DFT results

Task: estimate the r²SCAN+U result for Fe3In2F15 [P4/mmm].
Answer: formation energy from the elements -2.66 eV atom⁻¹

Q: What does r²SCAN give for BHf$_{2}$P [P6$_{3}$/mmc, hexagonal]?
A: The formation energy from the elements is -1.07 eV atom⁻¹.

Q: What does r²SCAN give for manganese arsenide (MnAs) [F$\bar{4}$3m, cubic]?
A: The formation energy from the elements is -0.17 eV atom⁻¹.
When MnAs (kaneite, P63/mmc) is measured, the formation enthalpy is -57.3 kJ/mol, or -0.297 eV/atom (single crystal, 298.15 K).

Q: What does r²SCAN give for BeCo$_{4}$Mn [P4/nmm, tetragonal]?
A: The formation energy from the elements is -0.07 eV atom⁻¹.

Q: What does r²SCAN give for Co$_{2}$NiSe$_{5}$Zn$_{2}$ [P$\bar{4}$m2, tetragonal]?
A: The formation energy from the elements is -0.48 eV atom⁻¹.

Task: estimate the r²SCAN result for GaMn$_{2}$NaO$_{4}$ [Pc, monoclinic].
Answer: formation energy from the elements -1.96 eV atom⁻¹

Q: What does r²SCAN give for Al$_{3}$Co$_{2}$Mn$_{5}$ [P4/mmm, tetragonal]?
A: The formation energy from the elements is -0.26 eV atom⁻¹.

Task: estimate the r²SCAN result for Cs$_{3}$F$_{3}$MoO$_{3}$ [R3, rhombohedral].
Answer: formation energy from the elements -2.66 eV atom⁻¹

Task: estimate the r²SCAN+rVV10 result for La3Mn4As3O4 [P4/mmm].
Answer: formation energy from the elements -2.08 eV atom⁻¹

Task: estimate the r²SCAN result for Mg2NiCo2Se5 [P-4m2].
Answer: formation energy from the elements -0.71 eV atom⁻¹

Q: What does r²SCAN give for Al$_{4}$CrCu$_{2}$Ni$_{3}$ [P4/mmm, tetragonal]?
A: The formation energy from the elements is -0.44 eV atom⁻¹.

Task: estimate the r²SCAN+U result for beta-NaFeO2-type lithium iron(III) oxide.
Answer: formation energy from the elements -1.94 eV atom⁻¹
Experimentally, LiFeO2 (alloy, Fm-3m) has a formation enthalpy of -750.7 kJ/mol (solution calorimetry).